Calculated properties

Crystal; Space group; Case; Theory; Result; observed
LiBeSO4F; #9; -; HSE06; calculated band gap Eg 8.49 eV; -
Mn2GeIrO6; #146; -; r²SCAN+U; "largest atom-resolved magnetic moment 4.06 Bohr magnetons; volume magnetization μ0M 0.97 T; abs(P(EF)) 100 %; magnetic energy difference ΔE = E_other − EFM (lowest-energy other order) 8.1 meV per magnetic atom"; -
titanium oxyfluoride; #152; -; r2SCAN; V/N 13.8 Å³/atom; -
Ir3W2Ti3; #193; -; PBE; "crystallographic density Dx 13.77 g/cm3; cohesive energy 7.27 eV atom⁻¹; density of states at the Fermi level 0.52 per eV per atom"; -
BeK2Cs2P2; #166; -; r²SCAN+rVV10; V/N 35.9 Å³/atom; -
CuSr2O4; #139; -; r²SCAN+rVV10, harmonic; "min. optical phonon freq. at Γ (DFT-r2SCAN, neg. if imag.) 129 1/cm; r2SCAN frequency of the highest-lying Γ phonon before the LO-TO correction 572 1/cm; softest cell-doubling zone-boundary phonon in r2SCAN (imaginary frequencies given as negative) 67 1/cm; frequency of the most unstable phonon mode from r2SCAN (negative, or 0 if all modes are stable) 0 1/cm; maximum phonon frequency (r2SCAN) 585 1/cm; mode-averaged phonon frequency ω_avg from the r2SCAN meta-GGA 289 1/cm"; -
Cu8Cs3Se6; #12; -; r2SCAN; V/N 22.5 Å³/atom; volume = 22.98 Å³/atom (diffraction)
SiO5S; #24; -; r2SCAN; V/N 16.9 Å³/atom; -
cristobalite-like boron phosphate; -; -; diffusion Monte Carlo on cohesion (with LDA's fixed nodes, against r²SCAN); cohesive energy correction ΔE_coh from diffusion quantum Monte Carlo -0.03 eV atom⁻¹; -
Mn3CuC; Pm-3m; -; PBE; "largest atom-resolved magnetic moment 2.34 Bohr magnetons; volume magnetization μ0M 1.61 T; abs(P(EF)) 75 %; magnetic energy difference ΔE = E_other − EFM (lowest-energy other order) 0.2 meV per magnetic atom"; -
Co3ScC; #63; -; r2SCAN; heat of formation -0.11 eV atom⁻¹; -
Co2Ti3H10; #139; -; r2SCAN; heat of formation -0.25 eV atom⁻¹; -
CrMn3O8; #1; element: Li; r²SCAN+U; "V_avg for Li intercalation 3.75 V; interstitial lithium storage capacity 76 mAh/g"; -
FeMn2F6; #12; -; PBE; heat of formation -2.14 eV atom⁻¹; -
AgSiAsS4; #4; -; HSE06; calculated direct band gap 2.88 eV; -
MgPdCl6; R3; -; r²SCAN+rVV10; "crystallographic density Dx 3.09 g/cm3; energy relative to the most stable decomposition products -37 meV/atom; cohesive energy 3.00 eV atom⁻¹"; -
RhCrO3; #161; -; r²SCAN+rVV10; calculated band gap Eg 1.36 eV; -
GdTeI6; #1; -; r2SCAN; "crystallographic density Dx 4.65 g/cm3; energy relative to the most stable decomposition products 75 meV/atom; cohesive energy 2.53 eV atom⁻¹"; -
GeH2S3; Cc; -; HSE06; calculated direct band gap 4.07 eV; -
Cd2PtY; #59; spin-paired calculation; r2SCAN; V/N 21.6 Å³/atom; -
SbBr4Cl; #2; gap: HSE06, wavelength: 589, thickness: 500; r²SCAN+D4; calculated Kane energy parameter of the lowest vertical band-to-band transition 0.35 eV; -
Ca2As; #139; -; r2SCAN; net spin moment 0.00 μB per atom; -
RbCsO2; #20; -; HSE06; calculated direct band gap 3.41 eV; -
TaInS2; #156; -; r²SCAN+rVV10; V/N 24.9 Å³/atom; -